DFT results

With r²SCAN+rVV10, we obtain for AlSb (F-43m) a bulk modulus of 57 GPa. In experiments on AlSb (F-43m), the bulk modulus is 58.2 GPa.
With r²SCAN+U, we obtain for monoclinic YNiO₂ (C2/m) a bulk modulus of 125 GPa.
Calculations on monoclinic LiMnOsTcO₆ (C2) with r²SCAN+U yield a bulk modulus of 149 GPa.
With r²SCAN+rVV10, we obtain for rhombohedral Sb₂TeSe₂ (R3m) a bulk modulus of 34 GPa.
With DFT (r2SCAN), we obtain for trigonal Co₂Ni (P3̄m1) a bulk modulus of 211 GPa.
With DFT (r2SCAN), we obtain for rhombohedral AsI₃ (R3̄) a bulk modulus of 5 GPa.
With r²SCAN+U, we obtain for monoclinic Cu₂NiCl₆ (C2/m) a bulk modulus of 15 GPa.
With DFT (r2SCAN), we obtain for orthorhombic ZnAl₂Se₄ (Imma) a bulk modulus of 77 GPa. Experiment gives ZnAl2Se4 (defect chalcopyrite, I-4) a bulk modulus of 43.7 GPa (second-order Birch-Murnaghan fit, high-pressure X-ray diffraction).